With G0W0 with the Bethe-Salpeter equation (from r2SCAN), we obtain for gahnite (ZnAl2O4) a calculated optical band gap (G0W0-BSE) of 6.75 eV, a lowest direct excitonic transition energy from G₀W₀ and the Bethe–Salpeter equation of 6.77 eV and a calculated electron–hole binding energy counted in the optical gap E_opt of 0.44 eV.

With G0W0 with the Bethe-Salpeter equation (from r2SCAN), we obtain for Li2GaAl3O4N2 in Pmc2_1 a calculated optical band gap (G0W0-BSE) of 5.28 eV, a lowest direct excitonic transition energy from G₀W₀ and the Bethe–Salpeter equation of 5.28 eV and a calculated electron–hole binding energy counted in the optical gap E_opt of 0.38 eV.

Calculations on Ga4Al2O7 in Cmc2_1 with G0W0 with the Bethe-Salpeter equation (from r2SCAN) yield a calculated optical band gap (G0W0-BSE) of 4.73 eV, a lowest direct excitonic transition energy from G₀W₀ and the Bethe–Salpeter equation of 4.73 eV and a calculated electron–hole binding energy counted in the optical gap E_opt of 0.41 eV.

Calculations on La2TeO6 in P321 with G0W0 with the Bethe-Salpeter equation (from r2SCAN) yield a calculated optical band gap (G0W0-BSE) of 4.99 eV, a lowest direct excitonic transition energy from G₀W₀ and the Bethe–Salpeter equation of 4.99 eV and a calculated electron–hole binding energy counted in the optical gap E_opt of 0.56 eV. Experimentally, La2TeO6 (P212121) has an optical gap of 4.3 eV (roughly, at an unstated temperature, from a diffuse-reflectance Tauc plot, on a powder).

With G0W0 with the Bethe-Salpeter equation (from r2SCAN), we obtain for LaW2AsO9 in C2/c a calculated optical band gap (G0W0-BSE) of 5.09 eV, a lowest direct excitonic transition energy from G₀W₀ and the Bethe–Salpeter equation of 5.12 eV and a calculated electron–hole binding energy counted in the optical gap E_opt of 1.16 eV.

With G0W0 with the Bethe-Salpeter equation (from r2SCAN), we obtain for ThTiO4 in I4_1/a (remark: estimated for the indirect exciton, with the direct one at 5.10 eV) a calculated optical band gap (G0W0-BSE) of 4.96 eV.

Calculations on Se8O15 in C2 with G0W0 with the Bethe-Salpeter equation (from r2SCAN) yield a calculated optical band gap (G0W0-BSE) of 1.76 eV, a lowest direct excitonic transition energy from G₀W₀ and the Bethe–Salpeter equation of 1.77 eV and a calculated electron–hole binding energy counted in the optical gap E_opt of 0.78 eV.

Calculations on Ca4H5(NH)(NH2) in Cm with G0W0 with the Bethe-Salpeter equation (from r2SCAN) (remark: estimated for the indirect exciton, with the direct one at 4.10 eV) yield a calculated optical band gap (G0W0-BSE) of 3.17 eV.